First-principles data

In the lab, PdTe2 (trigonal CdI2 type, P-3m1) shows a Debye temperature of 202 K (single crystal, calorimetric, thermal relaxation calorimetry). With DFT (LDA), we obtain for palladium ditelluride (PdTe$_2$) [No. 205] a polycrystalline P-wave velocity of 4.080 km/s, a polycrystalline transverse sound velocity of 1.938 km/s and a Debye temperature derived from elastic moduli of 225.9 K. Calculations on BaCaMnO4 [I4mm] with DFT-PBEsol yield a polycrystalline P-wave velocity of 5.872 km/s, a polycrystalline transverse sound velocity of 3.345 km/s and a Debye temperature derived from elastic moduli of 472.3 K. Calculations on SnIrMnZr [No. 216] (same cell size and shape as TiMnIrSn) with DFT-PBEsol (remark: doubtful) yield a polycrystalline P-wave velocity of 6.032 km/s, a polycrystalline transverse sound velocity of 3.127 km/s and a Debye temperature derived from elastic moduli of 426.2 K. Calculations on Ni$_4$PdTi [No. 216] with EAM (force field) yield a polycrystalline P-wave velocity of 5.311 km/s, a polycrystalline transverse sound velocity of 2.769 km/s and a Debye temperature derived from elastic moduli of 395.2 K. Calculations on RuSrBa$_2$O$_6$ [No. 225] with PET-OMat-S (machine-learned potential) yield a polycrystalline P-wave velocity of 5.126 km/s, a polycrystalline transverse sound velocity of 2.555 km/s and a Debye temperature derived from elastic moduli of 338.3 K. Calculations on Co$_5$MoWTa [No. 38] with DFT-PBEsol yield a polycrystalline P-wave velocity of 5.690 km/s, a polycrystalline transverse sound velocity of 2.888 km/s and a Debye temperature derived from elastic moduli of 418.9 K. With SevenNet-l3i5 (machine-learned potential), we obtain for IrAg7 [Fm-3m] a polycrystalline P-wave velocity of 3.721 km/s, a polycrystalline transverse sound velocity of 1.664 km/s and a Debye temperature derived from elastic moduli of 214.5 K. Calculations on double perovskite Ba2MnWO6 [Fm-3m] with MACE-MPA-0 (machine-learned potential) (remark: not the ground state) yield a polycrystalline P-wave velocity of 5.374 km/s, a polycrystalline transverse sound velocity of 2.805 km/s and a Debye temperature derived from elastic moduli of 382.0 K. With PET-OMAD-S (machine-learned potential), we obtain for Cu$_4$IrMo [No. 216] a polycrystalline P-wave velocity of 5.238 km/s, a polycrystalline transverse sound velocity of 2.650 km/s and a Debye temperature derived from elastic moduli of 384.5 K. Calculations on Au$_5$Mo [No. 65] (same cell size and shape as MoRh$_5$) with DFT-PBEsol yield a polycrystalline P-wave velocity of 5.177 km/s, a polycrystalline transverse sound velocity of 1.761 km/s and a Debye temperature derived from elastic moduli of 248.9 K. With DFT-r2SCAN, we obtain for MnCuSrGe$_2$ [No. 119] a polycrystalline P-wave velocity of 4.795 km/s, a polycrystalline transverse sound velocity of 2.869 km/s and a Debye temperature derived from elastic moduli of 351.6 K. Calculations on Cu$_3$Li [No. 221] with DFT-PBEsol yield a polycrystalline P-wave velocity of 4.871 km/s, a polycrystalline transverse sound velocity of 2.486 km/s and a Debye temperature derived from elastic moduli of 368.7 K. Calculations on Co$_2$NiTi [No. 123] with DFT-PBEsol yield a polycrystalline P-wave velocity of 6.542 km/s, a polycrystalline transverse sound velocity of 3.575 km/s and a Debye temperature derived from elastic moduli of 531.4 K. In the lab, FeSi2 (Cmce) shows a Debye temperature of 630 K (0 K, calorimetric, heat capacity). With DFT-r2SCAN, we obtain for γ-iron disilicide a polycrystalline P-wave velocity of 7.029 km/s, a polycrystalline transverse sound velocity of 2.774 km/s and a Debye temperature derived from elastic moduli of 401.0 K. Calculations on FeSr$_2$O$_3$H [No. 71] with DFT-r2SCAN yield a polycrystalline P-wave velocity of 5.984 km/s, a polycrystalline transverse sound velocity of 3.372 km/s and a Debye temperature derived from elastic moduli of 476.7 K. Calculations on PdPt$_7$ [No. 225] with EAM (force field) yield a polycrystalline P-wave velocity of 4.255 km/s, a polycrystalline transverse sound velocity of 1.763 km/s and a Debye temperature derived from elastic moduli of 240.9 K.